We ran GGA-PBEsol on Mg2Mn3AlSe8 (R-3m) and found that its lattice parameter a is 7.563 Å, its length of lattice vector c is 18.56 Å, its calculated density is 4.727 g cm⁻³, its mean distance to the closest neighbouring atom is 2.543 Å, its shortest Mn–neighbor distance in the first coordination shell is 2.550 Å and its maximum first-shell bond length around manganese is 2.556 Å.
When SbFeO2F2 (C2/c) (at p = 8 GPa) is calculated with r²SCAN, the lattice parameter a is 11.69 Å, the lattice constant b is 4.802 Å, the length of lattice vector c is 5.294 Å, the calculated density is 5.749 g cm⁻³, the mean distance to the closest neighbouring atom is 1.939 Å and the shortest Sb–neighbor distance in the first coordination shell is 1.998 Å. Experimentally, SbFeO2F2 (C2/c) has a = 11.913, b = 4.96, c = 5.5 Å (single crystal, 293 K, single-crystal X-ray diffraction, on the paper's own axes).
We ran GGA-PBEsol on zircon-type ZrSiO4 (uniaxial strain ∥ [001]: +0.75%) and found that its lattice parameter a is 6.602 Å, its length of lattice vector c is 6.031 Å, its calculated density is 4.631 g cm⁻³, its mean distance to the closest neighbouring atom is 1.717 Å, its shortest Zr–neighbor distance in the first coordination shell is 2.123 Å and its maximum first-shell bond length around zirconium is 2.279 Å. Measurements on unstrained ZrSiO4 (I41/amd) find a = 6.617, c = 5.989 Å (diffraction). Measurements on unstrained ZrSiO4 (zircon, I41/amd) find a density of 4.68 g/cm³ (theoretical density).
We ran PBE+U on Ba3LuV4O12 (R-3m) and found that its lattice parameter a is 11.13 Å and its length of lattice vector c is 6.944 Å.
When cotunnite HfO2 (Pnma) (-1.5% equibiaxial strain in (100)) is calculated with r²SCAN, the lattice parameter a is 5.582 Å, the lattice constant b is 3.250 Å, the length of lattice vector c is 6.342 Å, the calculated density is 12.15 g cm⁻³, the mean distance to the closest neighbouring atom is 2.113 Å and the shortest O–neighbor distance in the first coordination shell is 2.090 Å. Experimentally, unstrained HfO2 (phase not stated) has a density of 10.2 g/cm³.
We ran r²SCAN on Ni20B6Sn3 (Fm-3m) and found that its lattice parameter a is 10.59 Å, its calculated density is 8.933 g cm⁻³, its mean distance to the closest neighbouring atom is 2.137 Å, its shortest Ni–neighbor distance in the first coordination shell is 2.071 Å and its maximum first-shell bond length around nickel is 2.121 Å. In the lab, Ni20B6Sn3 (Fm-3m) shows a = 10.598 Å (diffraction).
When Mn3GaN (Pm-3m) (ferromagnetic order) is calculated with GGA-PBE, the lattice parameter a is 3.773 Å, the calculated density is 7.687 g cm⁻³ and the mean distance to the closest neighbouring atom is 2.043 Å. As measured, Mn3GaN (cubic antiperovskite, Pm-3m) has a = 3.922 Å (powder, 198 K, high-energy X-ray PDF refinement).
When SmOs3Pb2 (P6/mmm) (at 3 GPa) is calculated with GGA-PBEsol, the lattice parameter a is 5.616 Å, the length of lattice vector c is 4.390 Å, the calculated density is 15.72 g cm⁻³, the mean distance to the closest neighbouring atom is 2.815 Å and the mean distance d_avg of the 18 nearest atoms from the Sm site is 3.457 Å.